{"compound": "MnB2", "space_group": "P6/mmm, hexagonal", "system": "-1.6% biaxial strain in the (0001) plane", "method": "GGA-PBE", "theoretical band gap [eV]": 0.0, "lab value": "unstrained MnB2 (P6/mmm): band gap 0 eV (a metal, no gap)"}
{"compound": "Cd5ZnS6", "space_group": "R3, rhombohedral", "method": "GGA-PBEsol", "theoretical band gap [eV]": 1.2}
{"compound": "HfSiO4", "space_group": "P-3m1, trigonal", "method": "WC", "theoretical band gap [eV]": 4.4, "lab value": "HfSiO4 (amorphous): band gap 6.0 eV"}
{"compound": "CuGaS2", "space_group": "P6_3/mmc, hexagonal", "method": "GGA-PBEsol", "theoretical band gap [eV]": 0.4, "lab value": "CuGaS2 (I-42d): band gap 2.43 eV"}
{"compound": "GeScSbTe4", "space_group": "I-4m2", "system": "+1.5% uniaxial strain along [001]", "method": "PW91", "theoretical band gap [eV]": 0.0}
{"compound": "HfSnO4", "space_group": "Cmmm, orthorhombic", "method": "PBE0@PBE", "theoretical band gap [eV]": 5.1}
{"compound": "InP", "system": "+1.5% uniaxial strain along [110], other dimensions held", "method": "RPBE", "theoretical band gap [eV]": 0.5, "lab value": "unstrained InP (F-43m): band gap 1.42 eV (Varshni fit to 0 K)"}
{"compound": "ScGe2SbTe5", "space_group": "P3m1", "system": "+2.4% biaxial strain in the (0001) plane, other dimensions held", "method": "HSE", "theoretical band gap [eV]": 0.7}
{"compound": "LiHNb2O6", "space_group": "R3", "system": "at 1.5 GPa", "method": "HSE", "theoretical band gap [eV]": 4.4}
{"compound": "ScBi2FeO6", "space_group": "R3", "system": "-1% biaxial strain in the (0001) plane", "method": "HSE", "theoretical band gap [eV]": 3.3}
{"compound": "InAs", "space_group": "Cmcm, orthorhombic", "method": "HSEsol", "theoretical band gap [eV]": 0.0, "lab value": "InAs (phase not stated): band gap 0.36 eV (300 K, thermal band gap)"}
{"compound": "ordered SnHf0.5Ti0.5O3", "space_group": "Amm2, orthorhombic", "method": "GGA-PBE", "theoretical band gap [eV]": 2.0}
{"compound": "CaMg2As2", "space_group": "P-3m1, trigonal", "system": "-0.8% biaxial strain in the (0001) plane", "method": "HSE06@PBE", "theoretical band gap [eV]": 2.0}
{"compound": "LaGe", "space_group": "Pnma, orthorhombic", "system": "on the lattice of LaSi", "method": "GGA-PBEsol", "theoretical band gap [eV]": 0.0, "lab value": "unstrained LaGe (Pnma): band gap 0 eV (metallic, no gap)"}
{"compound": "InAlS3", "space_group": "R32, rhombohedral", "method": "HSE06@PBE", "theoretical band gap [eV]": 2.2}
{"compound": "ZnLaScO4", "space_group": "I4mm, tetragonal", "method": "GGA-PBE", "theoretical band gap [eV]": 0.7}
{"compound": "Ca2TiVO6", "space_group": "P4/mmm, tetragonal", "system": "on the lattice of Sr2TiVO6", "method": "LDA+U", "theoretical band gap [eV]": 0.0}
{"compound": "Pt6AgIn", "space_group": "P4/mmm, tetragonal", "system": "-2% biaxial strain in the (110) plane", "method": "GGA-PBEsol", "theoretical band gap [eV]": 0.0}
{"compound": "demicheleite-(Br) (BiSBr)", "space_group": "Pnma", "system": "-1.5% biaxial strain in the (100) plane", "method": "r2SCAN+D4", "theoretical band gap [eV]": 2.3, "lab value": "unstrained BiSBr (Pnma): band gap 1.95 eV (experimental value quoted from Springer Materials)"}
{"compound": "ordered W0.75Mo0.25S2", "space_group": "Pmm2, orthorhombic", "system": "-2.4% biaxial strain in the (010) plane", "method": "PBE+D3(BJ)", "theoretical band gap [eV]": 0.9, "lab value": "W0.75Mo0.25S2 (alloy, P63/mmc): band gap 2.27 eV (1 layer, 300 K, scanning tunnelling spectroscopy)"}
{"compound": "ordered AlAs0.5Sb0.5", "space_group": "P3m1, trigonal", "system": "on the lattice of Ga2AsSb", "method": "PBEsol0", "theoretical band gap [eV]": 1.8}
{"compound": "ordered TiS1.5Se0.5", "system": "sheet, on the lattice of Hf2S3Se", "method": "HSE", "theoretical band gap [eV]": 1.4}
{"compound": "KCo2In9", "space_group": "P6/mmm", "method": "AM05", "theoretical band gap [eV]": 0.0}
{"compound": "LiTaO3", "space_group": "Cmcm, orthorhombic", "system": "-3% biaxial strain in the (100) plane, other dimensions held", "method": "HSE", "theoretical band gap [eV]": 5.3, "lab value": "unstrained LiTaO3 (R3c): band gap 4.7 eV"}
{"compound": "ordered GeZr0.5Ti0.5O3", "space_group": "P4/mmm, tetragonal", "method": "WC", "theoretical band gap [eV]": 1.1}
{"compound": "MgO", "space_group": "Fm-3m", "method": "GW (G0W0@PBE)", "theoretical band gap [eV]": 7.6, "lab value": "band gap 7.7 eV (rock salt)"}
{"compound": "Ti2CrPt", "space_group": "Fm-3m", "method": "LDA (VWN)", "theoretical band gap [eV]": 0.0}
{"compound": "ordered Ge0.25Si0.75", "space_group": "Pmm2, orthorhombic", "system": "at 3 GPa", "method": "DFT-LDA", "theoretical band gap [eV]": 0.3}
{"compound": "La2ScLuO6", "space_group": "P3m1", "system": "on the lattice of La2YLuO6", "method": "GGA-PBE", "theoretical band gap [eV]": 3.4}
{"compound": "Bi3In2GaSe6Te3", "system": "sheet", "method": "HSE", "theoretical band gap [eV]": 1.3}
{"compound": "Y2PF3", "space_group": "Cmmm, orthorhombic", "system": "at 2 GPa", "method": "HSE06@PBE", "theoretical band gap [eV]": 1.8}
{"compound": "La3InN", "space_group": "Pm-3m", "system": "on the lattice of Lu3InN", "method": "GGA-PBE", "theoretical band gap [eV]": 0.0}